Calculated properties

crystal, space group, case, functional, result, lab value
Ag2PdS4W, P-42m, -, HSE06, theoretical E_gap 1.56 eV, -
Au, I-43d, -, r²SCAN, V/N 17.8 Å³ per atom, "Au (Fm-3m): volume = 16.88 Å³/atom (293 K, diffraction)"
RbZnCl3, Cmcm, gap: G0W0, the Bethe-Salpeter equation (on r2SCAN's bands), Bethe-Salpeter binding energy E_b of the first singlet exciton 1.185 eV; energy of the first bright exciton relative to the lowest singlet exciton 24 meV; splitting between the lowest singlet and the first non-dark singlet 24 meV; total oscillator strength of the lowest bright exciton 1.96 per nm³; first bright exciton's oscillator strength in its most strongly absorbed polarisation 5.9 per nm³; singlet–triplet exchange splitting of the lowest exciton 277.9 meV, -
LiMg2PSb, Cm, -, rev-vdW-DF2, V/N 23.0 Å³ per atom, -
AsO2Tl, Pbcm, -, r²SCAN, theoretical lowest direct bandgap 2.50 eV, -
Cs7Li4O16Ta4Tl, P1, -, r2SCANh, V/N 20.2 Å³ per atom, -
stannous sulfate, P-1, -, r2SCAN+rVV10, net magnetic moment μ 0.00 Bohr magnetons per atom, -
bismuth magnesium titanate, R3, -, HSE06, V/N 12.6 Å³ per atom, -
Pt2S6Si, P-31m, -, r2SCAN+rVV10, bulk modulus B 48 GPa, -
Rb4ZnGa12Sb4P6, I-43m, -, r²SCAN, net magnetic moment μ 0.00 Bohr magnetons per atom, -
O6V5, P-1, -, r2SCAN+U, ρ 5.14 g/cm³; energy above the lowest-energy combination of other phases -7 meV per atom, -
AuCsMn3Te4, Ima2, -, r2SCAN+rVV10, ρ 5.48 g/cm³; energy above the lowest-energy combination of other phases 23 meV per atom; atomisation energy per atom 3.43 eV per atom, -